{"compound": "SrPb3", "space_group": "No. 221", "system": "+3% biaxial strain in the (111) plane", "method": "DFT (LDA)", "volume per atom [A^3/atom]": 30, "expt.": "unstrained SrPb3 (P4/mmm): volume = 30.84 Å³/atom (diffraction)"}
{"compound": "CuWN2", "space_group": "P63/mmc", "method": "DFT-PBEsol", "volume per atom [A^3/atom]": 10}
{"compound": "Sc4Al3N7", "space_group": "R-3m", "system": "R-3m order with 29% unlike pairs", "method": "MACE-MPA-0 (machine-learned potential)", "volume per atom [A^3/atom]": 10}
{"compound": "Sr2LaNbO6", "space_group": "No. 25", "method": "PET-OMat-S (machine-learned potential)", "volume per atom [A^3/atom]": 18}
{"compound": "B6N5As", "space_group": "No. 155", "method": "rev-vdW-DF2", "volume per atom [A^3/atom]": 10}
{"compound": "Zn2ScAl3O8", "space_group": "R-3m", "system": "-0.8% biaxial strain in the (0001) plane", "method": "rigid-ion Morse (force field)", "volume per atom [A^3/atom]": 10}
{"compound": "D023-ZrGa3", "method": "DFT-PBEsol", "volume per atom [A^3/atom]": 17}
{"compound": "Na5Sr2Bi3", "space_group": "No. 139", "method": "PET-OMat-S (machine-learned potential)", "volume per atom [A^3/atom]": 36}
{"compound": "alpha-cristobalite germanium dioxide", "space_group": "No. 92", "method": "DFT (r2SCAN)", "volume per atom [A^3/atom]": 15, "expt.": "GeO2 (P42/mnm): volume = 9.23 Å³/atom (diffraction)"}
{"compound": "Na4SnO3", "space_group": "No. 9", "system": "-2.4% biaxial strain in the (100) plane", "method": "DFT-PBEsol", "volume per atom [A^3/atom]": 16}
{"compound": "Ru2GaP", "space_group": "No. 4", "system": "-1% uniaxial strain along [001]", "method": "DFT-PBEsol", "volume per atom [A^3/atom]": 13}
{"compound": "Sn2Pb5Si", "space_group": "No. 160", "method": "PET-OMAD-S (machine-learned potential)", "volume per atom [A^3/atom]": 37}
{"compound": "Sr2BiTaO6", "space_group": "Amm2", "method": "SevenNet-0 (machine-learned potential)", "volume per atom [A^3/atom]": 17}
{"compound": "wurtzite AlAs", "space_group": "P63mc", "method": "GFN1-xTB (tight binding)", "volume per atom [A^3/atom]": 22, "expt.": "AlAs (F-43m): volume = 22.67 Å³/atom (diffraction)"}
{"compound": "Hg2Bi", "space_group": "P6/mmm", "method": "DFT-PBE", "volume per atom [A^3/atom]": 28}
{"compound": "InGeSbTe4", "space_group": "No. 119", "system": "at 2 GPa", "method": "DFT-PBEsol", "volume per atom [A^3/atom]": 29}